r²SCAN0+SOC predicts that Pb3GeS4 (space group Amm2) (on the lattice of Pb3SnS4) has a calculated energy band gap of 2.07 eV. LDA+U predicts that orthorhombic YSBr (space group #59) has a calculated energy band gap of 2.61 eV. ωB97X predicts that orthorhombic InAsO₄ (indium(III) arsenate) (space group #65) has a calculated energy band gap of 6.88 eV. r2SCAN gives orthorhombic V₅In (space group #65) a calculated energy band gap of 0.00 eV. PBEsol+D3(BJ)+SOC predicts that tetragonal Be₂STe (space group #122) (+2.4% isotropic strain within the (001) plane) has a calculated energy band gap of 1.75 eV. HSE06+D3 gives monoclinic HfZrS₄ (space group #10) (ε_[010] = -1%, uniaxial) a calculated energy band gap of 1.73 eV. B3LYP predicts that triclinic Bi₄Al₃GaO₁₂ (space group #2) has a calculated energy band gap of 4.12 eV. LDA (VWN) gives cubic Na₂LiTlCl₆ (space group #225) a calculated energy band gap of 1.52 eV. GFN1-xTB (tight binding) predicts that rhombohedral GeSi₃ (space group #148) (+0.5% isotropic strain within the (0001) plane) has a calculated energy band gap of 0.00 eV. HSE06 predicts that tetragonal Lu₂CrO₆ (space group #121) (in the unit cell of Lu₂MoO₆) has a calculated energy band gap of 3.69 eV. r²SCAN+D3(BJ) gives trigonal Hf₂ZrSnSe₈ (space group #156) a calculated energy band gap of 0.68 eV. GW (G0W0@r²SCAN) gives monoclinic Si₂C₃ (space group #12) a calculated energy band gap of 1.60 eV. HSE06 gives fcc iridium (ε_[111] = -0.75%, uniaxial) a calculated energy band gap of 0.00 eV. Measurements on unstrained Ir (Fm-3m) find a band gap of 0 eV (a metal, no gap). vdW-DF-C09 gives rhombohedral GaAl₂B₂Sb₅ (space group #160) (ε_[0001] = -1%, uniaxial) a calculated energy band gap of 0.00 eV. DD-r²SCANH predicts that monoclinic Cs₂BaCaZnSe₄ (space group #8) (+2% isotropic strain within the (010) plane) has a calculated energy band gap of 3.44 eV. DD-RSH-CAM predicts that tetragonal Zn₂SSe (space group #115) (+1.6% isotropic strain within the (001) plane) has a calculated energy band gap of 3.39 eV. MS1 gives CdI2-type hafnium disulphide (uniaxial ε_[112̄0] = +1.5%, ε⊥ = 0) a calculated energy band gap of 1.34 eV. In experiments on unstrained HfS2 (P-3m1), the band gap is 2.06 eV (20 K, transmittance and thermoreflectance). DD-RSH-CAM gives trigonal Mg₂SiO₄ (magnesium orthosilicate) (space group #164) (+2% isotropic strain within the (0001) plane) a calculated energy band gap of 8.96 eV. When unstrained Mg2SiO4 (forsterite, Pnma) is measured, the band gap is 8.8 eV. HISS+SOC predicts that monoclinic Ge₇Si (space group #8) (+6.75% shear deformation between [100] and [010]) has a calculated energy band gap of 0.65 eV. HSE06 gives orthorhombic LuInOS (space group #67) a calculated energy band gap of 0.00 eV. PBEsol+DMFT predicts that tetragonal Hf₃Ru₂Co (space group #123) has a calculated energy band gap of 0.00 eV. HSE06+D3(BJ) gives monoclinic VPt₂S₆ (space group #12) (in the unit cell of SnPt₂S₆) a calculated energy band gap of 0.00 eV. HSE06 gives tetragonal Ca₂Zn₂OSe₂F₂ (space group #139) a calculated energy band gap of 3.70 eV. r²SCAN0 predicts that monoclinic Sc₅YN₆ (space group #10) has a calculated energy band gap of 1.84 eV.